Simulation summary

Calculations on NaBeAlTe3 (No. 15) with r²SCAN+rVV10 yield a formation energy from the elements of -0.67 eV per atom.
Calculations on the (001) surface of Ni3Be2 (I4/mmm) with PET-MAD yield a MLIP molecular adsorption energy of H2O (MLIP-relaxed structures) of -0.63 eV.
With r²SCAN+rVV10, averaged at 300 K, we obtain for Ge5O(AsO4)6 (No. 148) an average effective mass of holes of 4.74 m_e.
With r²SCAN+D4, we obtain for SbO2(OH) (No. 2) a net magnetization of 0.00 μB/atom.
With r2SCAN, we obtain for HfAs2 (hafnium diarsenide) (No. 58) a net magnetization of 0.00 μB/atom.
Calculations on ZrAgIn (Pnma) with r2SCAN yield a cell volume per atom of 20.5 Å³/atom.
With r²SCAN+rVV10, we obtain for PaO(BO3) (P-1) a G of 32 GPa and a Young's modulus of elasticity of 88 GPa.
With r²SCAN+rVV10, we obtain for the (001) facet of CaAg2SnO4 (No. 15) an ionization energy of 5.27 eV.
Calculations on the (101) facet of LiAg3Te2 (No. 14) with r2SCAN (remark: perhaps lowered by a distortion) yield a γ_surf of 0.19 J m⁻².
Calculations on Ta7HgTeSe (P4/nmm) with r²SCAN+rVV10 yield an incompressibility of 74 GPa.
With r2SCAN, we obtain for Co7Ge2 (No. 11) a calculated energy gap of 0.00 eV.
Calculations on β-nickel monoaluminide with r2SCAN yield a G of 85 GPa and a Young's modulus of elasticity of 220 GPa. In experiments on it, the shear modulus is 76 GPa and the Young's modulus is 206 GPa (B2).
Calculations on Ni2PtAl3 (No. 65) with r2SCAN yield a volumetric mass density of 7.29 g/cm^3, a formation energy with respect to competing phases of 156 meV atom⁻¹, an atomisation energy per atom of 4.95 eV per atom and a total density of states (TDOS) at EF of 0.33 per eV per atom.
Calculations on Zr2Ge2PS (No. 129) with r2SCAN yield a net magnetization of 0.00 μB/atom.
With LDA, we obtain for BaYbO2 (No. 166) a formation energy from the elements of -3.05 eV per atom.
With r2SCAN, we obtain for the (101) surface of Pt3Ge (I4/mcm) a γ_surf of 1.33 J m⁻².
Calculations on Ba2CdTeO6 (No. 225) with r2SCAN yield a net magnetization of 0.00 μB/atom.
With a learned potential, on a structure that the potential relaxed and DFT didn't, we obtain for Zr3Ti2N6 (No. 166) a volume of the MLFF-optimized structure without DFT optimization of 11.84 Å³/atom, an energy of formation ΔEf from a machine-learned interatomic potential at the geometry optimized with that potential rather than DFT of -1.629 eV per atom and an energy relative to competing phases from a machine-learning potential, on a geometry optimized with the potential but not with DFT of 102 meV atom⁻¹.
Calculations on TiTaVO7 (No. 198) with HSE06 yield a calculated direct gap Eg^dir of 4.17 eV.
With r2SCAN, we obtain for Cs4LaH2S2 (No. 164) a net magnetization of 0.00 μB/atom.
With PBEsol, we obtain for alpha-YPS a volumetric mass density of 4.32 g/cm^3 and a formation energy with respect to competing phases of 31 meV atom⁻¹. In experiments on Y2Si2O7 (P-1), the density is 4.18 g/cm³ (α, theoretical (X-ray) density).
Calculations on Rb at the Sr position (Rb_{Sr}) in SrSiP2 (No. 122) with a hydrogen-like model (on r²SCAN's band mass) (remark: a hydrogen-like estimate) yield an acceptor ionization energy of 0.03 eV and an ionisation energy of the defect's deepest level with respect to the closer band edge of 0.03 eV.
With r2SCAN, we obtain for Ti3NbC4 (No. 139) a net magnetization of 0.00 μB/atom.
Calculations on ScTaMnFeSi2 (Pmc21) with r2SCAN yield a mean energy for a set of vacant lattice sites of 2.30 eV.